DFT results

cobalt monoaluminide in R-3m, No. 166, under biaxial strain of -1% in the (0001) plane; PET-OMat-S (machine-learned potential); V/N: 12.6 Å3/atom
Al2Co in P-3m1, No. 164; EAM (force field) (remark: doubtful: it relaxed to a cell whose proportions differ from the given one's by over 8%); V/N: 14.6 Å3/atom
γ-TiAl in P4/mmm; PBEsol; V/N: 15.8 Å3/atom
PdBi in R-3m, No. 166; MACE-MPA-0 (machine-learned potential); V/N: 23.0 Å3/atom [expt.: PdBi (P63/mmc): volume = 22.04 Å³/atom (diffraction)]
BiAuO2 in P4mm, No. 99; PBE+D3(BJ); V/N: 15.9 Å3/atom
CoTiSi in P-62m, No. 189, under biaxial strain of -2.4% in the (11-20) plane; PET-OMat-S (machine-learned potential); V/N: 12.6 Å3/atom
novgorodovaite (CaCH2O3Cl), under biaxial strain of -1% in the (001) plane; PBEsol; V/N: 11.4 Å3/atom [expt.: unstrained CaCH2O3Cl (C2/m): volume = 11.88 Å³/atom (diffraction)]
titanium monoantimonide in Fm-3m, No. 225; PBEsol; V/N: 21.1 Å3/atom [expt.: TiSb (P63/mmc): volume = 22.91 Å³/atom (diffraction)]